DFT results

Calculations on BaZrPd2Sb2 (P-3m1, no. 164) ((0001) plane strained biaxially by -3%) with DFT (PBEsol) yield a calculated energy band gap of 0.00 eV.
Calculations on CrPt2 (Immm, no. 71) with DFT (r2SCAN) (remark: not the ground state; doubtful) yield a calculated density of 17.55 g/cm3, a mean distance to the closest neighbouring atom of 2.644 Å, an a-axis length of 2.693 Å, a cell length b of 3.788 Å, a lattice parameter c of 8.200 Å and a ⟨d⟩ from the Cr site to its 12 NNs of 2.693 Å.
Calculations on C16Co2F24Se8 (P-1, no. 2) (at the lattice parameters of C16Co2F24S8) with r²SCAN0 (remark: doubtful: the run may have ended in a false, metastable or unconverged electronic or spin state) yield a calculated energy band gap of 1.20 eV.
Calculations on MoMnFeGa (P-43m) with MACE-MPA-0 (machine-learned potential) yield a formation energy per atom of -0.11 eV atom⁻¹.
With DFT (PBEsol), we obtain for VMo3 (Fm-3m, no. 225) (under an applied pressure of 2.5 GPa) a calculated energy band gap of 0.00 eV.
With MACE-MPA-0 (machine-learned potential), we obtain for Ti2Si2O7 (C2/m, no. 12) a volume of 11.3 Å³ per atom.
With mBEEF, we obtain for Pt7Ni (Fm-3m) (-2% uniaxial strain along [111]) a density of states within about 0.2 eV of the Fermi energy of 1.468 states/eV per atom, a spin polarization near the Fermi level of -27.54 % and a maximum site-projected spin moment of 1.151 Bohr magnetons.
With AM05, we obtain for HfSiO4 (F-43m, no. 216) (+1.2% uniaxial strain parallel to [110]) a volume of 23.2 Å³ per atom. Measurements on unstrained HfSiO4 (I41/amd) find a volume of 10.73 Å³/atom (diffraction).